- PtFe (P4/mmm), fixed NiFe cell: CHGNet 0.3.0 (machine-learned potential) (remark: without LO-TO splitting) highest zone-center phonon frequency 337 cm-1
- W2S3Se (P3m1), +2.4% biaxial strain in the (0001) plane: PBE+D3(BJ) energy relative to the unstrained cell 17.38 meV/atom, mean in-plane stress, positive in tension 6.278 GPa
- HfGeSi2S8 (P3m1): DFT-PBE formation energy -0.29 eV/atom
- HfZr3O8 (I-42m), +1.5% biaxial strain in (110), no Poisson relaxation: DFT-PBEsol mean distance to the nearest neighbour 2.067 Å, shortest distance from Zr to its first shell of neighbours 2.066 Å, longest distance from Zr to its first shell of neighbours 2.084 Å
- demicheleite-(Br) (BiSBr), (100) biaxial strain, ε = -3%: PBE+D3(BJ) volume 25.9 Å³/atom; vs measured: unstrained BiSBr (Pnma): volume = 26.00 Å³/atom (diffraction)
- H2HfTeO6 (R-3): DFT-r2SCAN volume 9.0 Å³/atom
- CrNiSe2 (P-3m1), external pressure of 5 GPa: DFT-HSE06 net magnetic moment 0.50 μB/atom
- WMo2N3 (C2/m), +2.4% uniaxial strain parallel to [001]: DFT-PBEsol volume 9.9 Å³/atom
- CuPd2AuSn2 (P-3m1), external pressure of 2.5 GPa: DFT-r2SCAN volume 16.8 Å³/atom
- NbMoN2 (P-6m2), at 10 GPa: DFT-PBEsol volume 10.0 Å³/atom
- MgZn5O6 (Cm): DFT-PBE formation energy -1.64 eV/atom
- HfZr2TiO8 (Pm), +1.2% uniaxial strain along [100]: PET-MAD-S 1.6 (machine-learned potential) volume 19.8 Å³/atom
- KLaSn2O6 (P4/mmm): CHGNet 0.3.0+D3(BJ) (machine-learned potential) volume 13.6 Å³/atom
- In3GaN4 (P63mc), (10-10) biaxial strain, ε = -1%: DFT (LDA) volume 13.8 Å³/atom
- SnSi7 (Pmm2): DFT-r2SCAN lowest optical phonon at the zone centre (negative if imaginary) 87.66 cm⁻¹
- AlBiFe2O6 (R3), -3% uniaxial strain parallel to [0001]: DFT-PBEsol mean transverse strain 0.795 %